Q: What does PBE give for the indium aluminum gallium oxide In$_3$Al$_2$GaO$_9$ (P-3m1) (constrained to the La$_3$Al$_2$GaO$_9$ lattice)?
A: The ⟨d$_{NN}$⟩ is 1.996 angstrom and the average distance from the In site to its 12 nearest neighbors is 2.708 angstrom.

Measurements on unstrained CoO3Sr (cubic perovskite, Pm-3m) find a saturation moment per atom of 0.5 μB.
Task: estimate the PBEsol result for perovskite CoO$_3$Sr (ε$_{biax}$ = -2% in the (001) plane).
Answer: magnetic moment per atom 0.51 μB per atom